DFT results

As measured, bulk HfIrGe (Pnma) has a band gap of 0 eV (a metal, no gap). HSE06 predicts that a (100)-oriented HfIrGe surface [Pnma] (6.5 Å film) has a computed band gap of 0.00 eV.